When ferroelectric LiTaO3 [R3c] (+1% uniaxial strain along [11-20], other dimensions held) is calculated with PBE0@PBE, the theoretical electronic band gap is 6.27 eV. In experiments on unstrained LiTaO3 (R3c), the band gap is 4.64 eV (optical absorption edge). When Ga₄PAsSb₂ [Cm, No. 8] (-1% biaxial strain in the (001) plane) is calculated with MACE-MPA-0 (machine-learned potential), the strain energy per atom is 1.556 meV atom⁻¹ and the ⟨σ∥⟩ (tension positive) is -0.980 GPa. We ran RPBE on TiWC [P3m1] (at 10 GPa) and found that its average volume per atom is 12.3 Å3/atom. When MgCdSTe [P3m1, No. 156] is calculated with hybrid DFT (HSE06), the theoretical min. direct gap is 1.547 eV. We ran MACE-MPA-0 (machine-learned potential) on cobalt monoaluminide [R3̄m, No. 166] (-2% biaxial strain in the (0001) plane) and found that its average volume per atom is 11.8 Å3/atom. When Hf₃Ti₂NbN₆ [Amm2, No. 38] (+4.5% uniaxial strain along [100]) is calculated with DFT (PBEsol), the length of lattice vector a is 4.605 Å, the lattice parameter b is 4.379 Å, the c lattice constant is 13.14 Å, the ρ is 10.13 g/cc, the nearest-neighbor distance averaged over all atoms is 2.135 Å and the shortest Ti–X distance (X in the first shell) is 2.121 Å. We ran DFT (PBEsol) on an ultrathin sheet of Ti₄SeS₇ (-0.75% uniaxial strain along a shortest lattice vector) and found that its work function φ is 5.66 eV. We ran DFT (PBE) on a sheet of WMoTe4 and found that its ionization energy is 4.80 eV.